First-principles data

Compound, Space group, Case, Functional, Remark, Result, expt.
WMo3S6Te2, Imm2, -, r2SCAN+rVV10, -, direction-averaged hole mass mh (harmonic mean) 2.850 m₀, -
ScBi2GaO6, R3, -, DFT-PBEsol, doubtful, direction-averaged hole mass mh (harmonic mean) 1.690 m₀, -
ordered Ge₀.₂₅Si₀.₇₅O₂, "P3, trigonal", "biaxial ε∥ = -1.5%, (0001) plane", DFT-r2SCAN, -, direction-averaged hole mass mh (harmonic mean) 1.908 m₀; strain energy 2.033 meV atom⁻¹; ⟨σ∥⟩ (tension positive) -1.032 GPa, -
TaAlK₄Cl₁₂, "R3̄m, rhombohedral", "biaxially strained by +2.4% in the (101̄0) plane, cell otherwise fixed", DFT-PBEsol, -, direction-averaged hole mass mh (harmonic mean) 2.172 m₀; strain energy -0.048 meV atom⁻¹; ⟨σ∥⟩ (tension positive) 0.454 GPa, -
SnTiSr₂O₆, "I4/m, tetragonal", "biaxially strained by -4.5% in the (100) plane, cell otherwise fixed", optB88-vdW, doubtful, direction-averaged hole mass mh (harmonic mean) 1.717 m₀, -
Zr3GeO8, Pmmm, -, DFT-r2SCAN, -, direction-averaged hole mass mh (harmonic mean) 2.126 m₀, -
CsTlCl₃ (cesium thallium trichloride), "Fm3̄m, cubic", -, DFT-PBEsol, -, direction-averaged hole mass mh (harmonic mean) 0.574 m₀, -
MgSn4S3Se2, Cm, -, GLLB-SC, -, direction-averaged hole mass mh (harmonic mean) 0.178 m₀, -
zinc blende gallium monophosphide, "F4̄3m, cubic", "biaxial ε∥ = +1.2%, (001) plane", DFT-PBE, -, direction-averaged hole mass mh (harmonic mean) 0.187 m₀; strain energy 2.272 meV atom⁻¹; ⟨σ∥⟩ (tension positive) 1.541 GPa, "unstrained GaP (sphalerite, F-43m): hole mass = 0.67 m_e"
NbBiLi₂O₆, "R3, rhombohedral", -, revTPSS, doubtful, direction-averaged hole mass mh (harmonic mean) 2.135 m₀, -
Sc₂PbB₂O₇, "R32, rhombohedral", -, r2SCAN+rVV10, doubtful, direction-averaged hole mass mh (harmonic mean) 4.786 m₀, -
AlInYN₃, "C2/m, monoclinic", -, MS2, -, direction-averaged hole mass mh (harmonic mean) 0.631 m₀, -
ScAgZr2O6, I-42m, on the lattice of ScAgTi2O6, DFT-PBEsol, doubtful, direction-averaged hole mass mh (harmonic mean) 1.691 m₀, -
MoSSe, -, "sheet, -0.8% uniaxial strain in its plane, at right angles to a shortest lattice vector", DFT (LDA), -, direction-averaged hole mass mh (harmonic mean) 0.675 m₀; strain energy 0.839 meV atom⁻¹; uniaxial stress (tension positive) -1.048 N/m, -
BiCuK₂Cl₆, "Fm3̄m, cubic", -, DFT-PBE, -, direction-averaged hole mass mh (harmonic mean) 0.496 m₀, -
Li2SiO3, Cmc21, -, DFT-r2SCAN, -, direction-averaged hole mass mh (harmonic mean) 2.399 m₀, -
ordered Ba₀.₅Sr₀.₅Zr₀.₅Ti₀.₅O₃, "Pmm2, orthorhombic", -, rSCAN, doubtful, direction-averaged hole mass mh (harmonic mean) 1.447 m₀, -
ilmenite-type MgGeO3, R-3, "+1.5% uniaxial strain along [11-20], other dimensions held", DFT (LDA), doubtful, direction-averaged hole mass mh (harmonic mean) 2.005 m₀, -
Li2MnSiO4, Fmm2, -, DFT-PBEsol, doubtful, direction-averaged hole mass mh (harmonic mean) 2.914 m₀, -
ordered Ge₀.₃₁₂₅Si₀.₆₈₇₅, "Pm, monoclinic", "biaxially strained by +1% in the (001) plane, cell otherwise fixed", GLLB-SC, -, direction-averaged hole mass mh (harmonic mean) 0.180 m₀, -
Sn₄ZrS₈Se₂, "P3m1, trigonal", -, PBE+D3(BJ), -, direction-averaged hole mass mh (harmonic mean) 0.580 m₀, -
WHfO₅, "Pmn2₁, orthorhombic", at a pressure of 8 GPa, TPSS, doubtful, direction-averaged hole mass mh (harmonic mean) 3.100 m₀, -
15R-carborundum, -, "biaxial ε∥ = +0.75%, (0001) plane", GFN1-xTB (tight binding), -, direction-averaged hole mass mh (harmonic mean) 0.880 m₀; strain energy 1.904 meV atom⁻¹; ⟨σ∥⟩ (tension positive) 3.575 GPa, "unstrained SiC (α, P63mc): hole mass = 1 m_e (weighted average)"
orthorhombic barium lead oxide, -, -0.5% strain applied along the [100] axis, DFT-r2SCAN, doubtful: the gap is so narrow that the bands may be inverted, direction-averaged hole mass mh (harmonic mean) 0.642 m₀, -
ordered ZnTe₀.₂₅S₀.₂₅Se₀.₅, "P3m1, trigonal", "biaxial ε∥ = +1%, (0001) plane", DFT (LDA), -, direction-averaged hole mass mh (harmonic mean) 0.262 m₀; strain energy 1.529 meV atom⁻¹; ⟨σ∥⟩ (tension positive) 1.344 GPa, -
ordered Hf₀.₅Ti₀.₅O₂, "P4̄m2, tetragonal", lattice parameters set to HfZrO₄ values, mBJ, -, direction-averaged hole mass mh (harmonic mean) 1.681 m₀, -
SiC₇, "P4̄3m, cubic", -, PBE+D3(BJ), -, direction-averaged hole mass mh (harmonic mean) 0.414 m₀, -
ordered PbZr₀.₅Hf₀.₅O₃, "R3m, rhombohedral", +1.6% strain applied along the [0001] axis, GLLB-SC, -, direction-averaged hole mass mh (harmonic mean) 1.007 m₀, -
orthorhombic perovskite barium metatitanate, -, "biaxial ε∥ = -2.4%, (001) plane", DFT (LDA), -, direction-averaged hole mass mh (harmonic mean) 1.226 m₀, -
rhombohedral moly disulfide, -, "biaxial ε∥ = +1%, (0001) plane", non-SCC DFTB+LJ (tight binding), -, direction-averaged hole mass mh (harmonic mean) 0.605 m₀, "unstrained MoS2 (2H, P63/mmc): hole mass = 0.8 m_e (in the basal plane, 20 K, ARPES)"
CsCl-type TlBr, Pm-3m, on the lattice of TlI, DFT (LDA), -, direction-averaged hole mass mh (harmonic mean) 0.399 m₀, "unstrained TlBr (cubic, Pm-3m): hole mass = 0.7 m_e (polaron)"
TiSiC₂, "P6₃mc, hexagonal", "biaxially strained by +3% in the (0001) plane, cell otherwise fixed", mBJ, -, direction-averaged hole mass mh (harmonic mean) 0.730 m₀, -